First-principles data

At the optB88-vdW level, ordered Rb₀.₅K₀.₅Au [Fm3̄m] (at 2 GPa) shows a mean atomic volume of 28.7 Å^3/atom.
At the PET-OMat-S (machine-learned potential) level, Mg3ZnO4 [Pm-3m] (+1% uniaxial strain along [110]) shows a mean atomic volume of 9.8 Å^3/atom.
According to MACE-MPA-0 (machine-learned potential), CrFePt₃Ni₃ [P4̄m2] has a mean atomic volume of 13.3 Å^3/atom.
According to LDA, Ga₆PAs₃Sb₂ [Cm] has a mean atomic volume of 20.2 Å^3/atom.
At the MACE-MPA-0 (machine-learned potential) level, ordered Sc₀.₇₅Ga₀.₂₅N [Pm3̄m] shows a mean atomic volume of 11.2 Å^3/atom.
According to PET-OMat-S (machine-learned potential), ScGaZnO₄ [R3m] (-4.5% uniaxial strain along [11-20]) has a mean atomic volume of 11.5 Å^3/atom.
At the PBEsol level, SrPbRu₂O₆ [Amm2] (+2.4% biaxial strain in the (001) plane) shows a mean atomic volume of 12.3 Å^3/atom.
According to r2SCAN, NiPdSi₂ [P2₁] has a mean atomic volume of 12.7 Å^3/atom.
At the PBE level, half-Heusler VRuSb [F-43m] shows a mean atomic volume of 18.3 Å^3/atom.
At the AM05 level, simple cubic Bi shows a mean atomic volume of 33.6 Å^3/atom. In the lab, Bi (R-3m) shows a volume of 35.07 Å³/atom (78 K, diffraction).
According to LDA, ε-InSe (-0.8% biaxial strain in the (0001) plane) has a mean atomic volume of 28.0 Å^3/atom.
At the PBE level, Al₂GeSiO₇ [Cm] (-0.5% biaxial strain in the (001) plane) shows a mean atomic volume of 10.7 Å^3/atom.
At the PBE+D3(BJ) level, SbB7P8 [P-6m2] shows a mean atomic volume of 16.0 Å^3/atom.
According to SCAN, KIn2Ga [F-43m] has a mean atomic volume of 25.9 Å^3/atom.
According to LDA, ordered InP₀.₂₅As₀.₇₅ [P3m1] has a mean atomic volume of 26.9 Å^3/atom.
According to GFN1-xTB (tight binding), W2MoS9 [Cmmm] (at 1.5 GPa) has a mean atomic volume of 27.0 Å^3/atom.